Simulation summary

| crystal | symmetry | case | theory | remark | result | measured |
|---|---|---|---|---|---|---|
| Al4PAsSb2 | P-4m2, tetragonal | - | DFT (LDA) | without LO-TO splitting | top zone-centre optical mode 397 cm-1 | - |
| KNaLi2S2 | P4mm | - | DFT-HSE06 | - | heat of formation -1.29 eV atom⁻¹ | - |
| Ra3SrO4 | Cmmm, orthorhombic | - | DFT-PBEsol | - | heat of formation -2.43 eV atom⁻¹ | - |
| Ag2RhO2F | P-3m1, trigonal | - | SevenNet-0 (machine-learned potential) | - | heat of formation -0.65 eV atom⁻¹ | - |
| 1T-hafnium diselenide | P-3m1, trigonal | +1% axial strain in the [0001] direction | HSE06+D3(BJ) | - | calculated band-gap energy 1.16 eV | unstrained HfSe2 (P-3m1): band gap = 1.1 eV |
| Mg3Sn2Se5 | R-3m, rhombohedral | - | r2SCAN+D3(BJ)-ATM | - | directional harmonic mean hole mass ⟨1/mh*⟩⁻¹ 0.316 m0 | - |
| Fe2Co3Ge | P-3m1, trigonal | ε = -3% along [0001], all other strain components zero | MACE-MPA-0 (machine-learned potential) | - | energy relative to the unstrained structure 13.64 meV per atom; stress along the uniaxial loading direction (positive for tension) -13.02 GPa | - |
| Y2Fe4Si3Ge | Amm2, orthorhombic | - | DFT-PBEsol | - | heat of formation -0.71 eV atom⁻¹ | - |
| LaAlSe2 | P21/m, monoclinic | - | DFT-r2SCAN | - | static dielectric constant 32.3 | - |
| Mg4TaNbN6 | Cm, monoclinic | +1.6% biaxial strain parallel to (100) | DFT-HSE06 | - | calculated band-gap energy 3.85 eV | - |
| Mg5Y | P4/mmm, tetragonal | - | optB88-vdW | doubtful: it includes the strain energy of another functional's geometry | heat of formation -0.03 eV atom⁻¹ | - |
| Mg2GeO4 | Imma | at 8 GPa | rigid-ion Morse (force field) | - | cell volume per atom 10.1 A^3/atom | Mg2GeO4 (Fd-3m) at ambient pressure: volume = 10.01 Å³/atom (diffraction) |
| PdSbAs | Pmn21, orthorhombic | +1.6% biaxial strain parallel to (001) | r2SCAN-L | - | cell volume per atom 22.2 A^3/atom | - |
| MgZn2S3 | P3m1, trigonal | - | optPBE-vdW | - | cell volume per atom 21.3 A^3/atom | - |
| La2Pd2GeAs | P-6m2, hexagonal | - | rev-vdW-DF2 | - | cell volume per atom 23.0 A^3/atom | - |
| Au2AgIn2Sn | P-4m2 | -2.25% biaxial strain in the (001) plane | DFT-r2SCAN | - | DOS within ~0.2 eV of EF 0.331 states/eV per atom; avg. in-plane stress (+ = tension) -0.931 GPa | - |
| YInW2O8 | P-3m1 | - | DFT-HSE06 | - | calculated band-gap energy 5.31 eV | - |
| Sr5Se4Te | Immm, orthorhombic | +1.2% axial strain in the [001] direction | PET-OMat-S (machine-learned potential) | - | energy relative to the unstrained structure 0.775 meV per atom; stress along the uniaxial loading direction (positive for tension) 0.647 GPa | - |
| RaSrSTe | R3m, rhombohedral | +1% axial strain in the [0001] direction | PET-MAD-S 1.6 (machine-learned potential) | - | energy relative to the unstrained structure 0.348 meV per atom; stress along the uniaxial loading direction (positive for tension) 0.289 GPa | - |
| BaAs2Te4 | R-3m, rhombohedral | - | r2SCAN+rVV10 | - | conduction-band effective mass 0.13 m0 | - |
| KCl2F | P4/mmm, tetragonal | at the lattice parameters of RbCl2F | DFT-PBEsol | doubtful: two programs disagree under PBEsol | static dielectric constant 20.5 | - |
| Ba2GaO3Br | P4/nmm, tetragonal | - | DFT-r2SCAN | without LO-TO splitting | top zone-centre optical mode 607 cm-1 | - |
| Sb2Se2Te | R-3m | at 1.5 GPa | rev-vdW-DF2 | - | softest optical mode frequency at q = 0 (negative if unstable) 58.95 cm-1 | - |
| MgSnSe2 | R-3m, rhombohedral | - | DFT-r2SCAN | - | theoretical density 5.173 g/cm³; mean NN distance 2.839 Å; a-axis length 4.068 Å; c-axis lattice parameter 20.22 Å; mean bond length between the Mg site and its 6 nearest neighbours 2.782 Å | - |